First-principles data

GaAl2P3 [P3m1], at 8 GPa by r2SCAN meta-GGA → cell volume per atom 18.9 A^3/atom
orthorhombic HfTaNiSi$_{3}$ [Amm2] by HSE12s → cell volume per atom 15.2 A^3/atom
monoclinic LuInO$_{3}$ [P2$_{1}$/m] by DFT (PBEsol) → cell volume per atom 15.2 A^3/atom
orthorhombic BiSbIn$_{2}$O$_{6}$ [Pmn2$_{1}$] by DFT-LDA → cell volume per atom 13.3 A^3/atom
tetragonal Sr$_{3}$AlIn$_{2}$ [P4/mmm] by DFT (PBEsol) → cell volume per atom 31.1 A^3/atom
Ba3SrZnCd [Amm2] by PET-MAD-S 1.6 (machine-learned potential) → cell volume per atom 43.5 A^3/atom
MgZnO2 [C2/m] by DFT (PBEsol) → cell volume per atom 9.5 A^3/atom
triclinic InPS$_{3}$Se [P1], +1.5% strain applied along the [001] axis by N12 → cell volume per atom 26.0 A^3/atom
orthorhombic NiPt$_{3}$Co$_{4}$ [C222] by HSE06 hybrid DFT (remark: doubtful: the cell isn't fully relaxed) → cell volume per atom 13.6 A^3/atom
LiPtGa2 [Fm-3m] by PET-OMAD-S (machine-learned potential) → cell volume per atom 14.1 A^3/atom; vs experiment: volume 13.87 Å³/atom (diffraction)
Sc2MgO4 [R3m] by DFT-LDA → cell volume per atom 11.7 A^3/atom
tetragonal Zr$_{2}$Nb$_{2}$CN$_{3}$ [P4mm] by HSEsol → cell volume per atom 11.2 A^3/atom
Sc2NiZn [P4/mmm] by HSE06 hybrid DFT → cell volume per atom 17.3 A^3/atom
cubic Bi$_{3}$GaO [Pm$\bar{3}$m] by DFT (PBEsol) → cell volume per atom 23.8 A^3/atom
YNbO4 [I41/amd] by optB88-vdW → cell volume per atom 14.8 A^3/atom; vs experiment: YNbO4 (C2/c): volume 12.36 Å³/atom (diffraction)
FeAl2Si [P63/mmc] by r2SCAN meta-GGA → cell volume per atom 13.1 A^3/atom